Simulation summary

Neutral Al on the W site in NbWAlC [#186] (simulation box of 32 atoms) was studied in r²SCAN, where its average displacement of first-nearest-neighbor atoms away from the defect site equals -0.017 angstrom and its largest host-atom relaxation distance equals 0.034 angstrom.
TaGe2(0001) [#180] (film thickness 11.3 Å) was studied in r²SCAN, where its average DOS within approximately ±0.2 eV of the Fermi level equals 0.647 states/eV per atom.
Within r²SCAN, neutral O in an interstitial position in W2Nb2C3 [#139] (simulation box of 35 atoms) is found to have an average DOS within approximately ±0.4 eV of the Fermi level of 0.413 states/eV per atom.
A Sb-on-Mo substitution in WMoSe2Te2 [#187] (1 out of 4) was studied in GGA-PBE (remark: doubtful: it includes the strain energy of another functional's geometry), where its substitutional energy equals 2.8 eV.
Ca3SSe2(11-20) [#187] (film thickness 8.2 Å) was studied in PET-OMat-S (machine-learned potential), where its γ_surf equals 0.7 J m⁻².
A neutral Si vacancy (site 2 of 4) in SnSi4C5 [#160] (supercell size: 40 atoms, reference: pure elements) was studied in LDA (remark: doubtful: it includes the strain energy of another functional's geometry), where its formation energy equals 7.4 eV.
fcc Cu(001) (film thickness 8.9 Å) was studied in GGA-PBEsol, where its average nearest-neighbour interatomic distance equals 2.498 angstrom, its z_max − z_min of the slab's atomic positions equals 7.051 angstrom and its minimum interatomic distance equals 2.490 angstrom.
Within GGA-PBEsol, AgLiCl2(10-10) [#166] (film thickness 5.4 Å) is found to have an electron affinity of 3.5 eV.
A free-standing 2D crystal of WS2 [#194] (N = 3 layers) was studied in PBE+D3(BJ), where its electron affinity equals 4.0 eV. In the lab, WS2 (R3m) shows an electron affinity of 3.62 eV (film, 1 layer, inverse photoemission with UPS).
Within GGA-PBE, Ta2NbC3(10-10) [#164] (film thickness 5.4 Å) is found to have an electron work function of 4.0 eV.
Within PBE+D3(BJ), In2SeS [#164] is found to have a volume per atom of 28 Å³ per atom.
Within SCAN, a Ge-on-Ga substitution in CuPt-ordered GaAlAs2 (1 out of 7) (remark: doubtful: it includes the strain energy of another functional's geometry) is found to have a substitutional energy of 1.6 eV.
The (110) surface of CoPd2Ni [Pmm2] (6.4 Å film) was studied in SevenNet-l3i5 (machine-learned potential), where its γ_surf equals 1.3 J m⁻².
Within GGA-PBE, HfTiN(100) [#65] (film thickness 10.4 Å) is found to have an electron work function of 3.5 eV.
Within rev-vdW-DF2, a free-standing 2D crystal of FeCl3 [#149] (N = 2 layers) is found to have an average nearest-neighbour interatomic distance of 2.385 angstrom, a thickness t measured between outermost atomic centres of 8.548 angstrom and an avg. interlayer spacing of 5.797 angstrom.
Neutral Mo on the Nb site in Nb2W2Mo [#139] (supercell size: 25 atoms, reference: pure elements) was studied in r²SCAN, where its formation energy equals 0.1 eV.